Computed values

At the optB88-vdW level, monoclinic HfCl₄ (hafnium tetrachloride) (space group P2/c) (-2% uniaxial deformation along [001]) (remark: doubtful) shows a harmonic average of the effective mass of holes over crystal directions of 1.833 m_0. At the DFT (LDA) level, fcc chromium shows a mean atomic volume of 11.1 A^3/atom. Experimentally, Cr (Fm-3m) has a volume of 12.46 Å³/atom (diffraction). According to PET-OMat-S (machine-learned potential), hexagonal WMo₂N₃ (space group P6₃/mmc) has a stiffness matrix element C44 of 276.1 GPa, a Poisson's ratio (Hill) of 0.240, a longitudinal wave velocity of the polycrystalline aggregate of 7.483 km s⁻¹, a polycrystalline transverse sound velocity of 4.375 km s⁻¹ and a Debye temperature from elastic constants of 668.3 K. At the DFT (PBE) level, tetragonal BaSrScNbO₆ (space group P4/nmm) (-1.2% uniaxial deformation along [110]) shows a theoretical smallest direct gap of 0.702 eV.